Simulation summary

rutile iridium oxide, (1 0 0) facet, slab thickness = 4.5 Å by GGA-PBEsol -> E<sub>vac</sub> − E<sub>F</sub> 6.1 eV
β-molybdenum digermanide (space group No. 139), substitutional Pb on the Ge site (Pb<sub>Ge</sub>), 1-in-18 replacement by PET-OMat-S (machine-learned potential) -> energy of substitution 2.0 eV
NbMo2Pt (space group P42/mmc), neutral Nb vacancy, 32-atom cell by optPBE-vdW -> D(E) averaged from about 0.4 eV below to about 0.4 eV above E<sub>F</sub> 1.078 states/eV per atom
wolframite-type scandium niobate (space group No. 13) by HSE06 -> theoretical band gap 5.2 eV [expt.: optical gap = 4.8 eV (from a fit with excitons, not a Tauc plot, at room temperature, by diffuse reflectance, on a powder)]
IrRu<sub>4</sub> (space group No. 166), (10-11) facet, slab thickness = 9.2 Å by LDA (remark: doubtful: it includes the strain energy of another functional's geometry) -> specific surface energy 3.8 J/m²
MnRhCoSi (space group F-43m) by HSE06 -> net magnetization 1.3 μB/atom
MgRh3In2 (space group Cmmm), (010) surface, 6.7 Å film by GGA-PBEsol -> E<sub>vac</sub> − E<sub>F</sub> 4.6 eV
Cl<sub>2</sub>H<sub>2</sub>MoO<sub>3</sub> (space group No. 31), substitutional Ta on the Mo site (Ta<sub>Mo</sub>), 1-in-4 replacement by HSE06 (remark: doubtful) -> theoretical width of the largest electronic gap close to E<sub>F</sub> 1.904 eV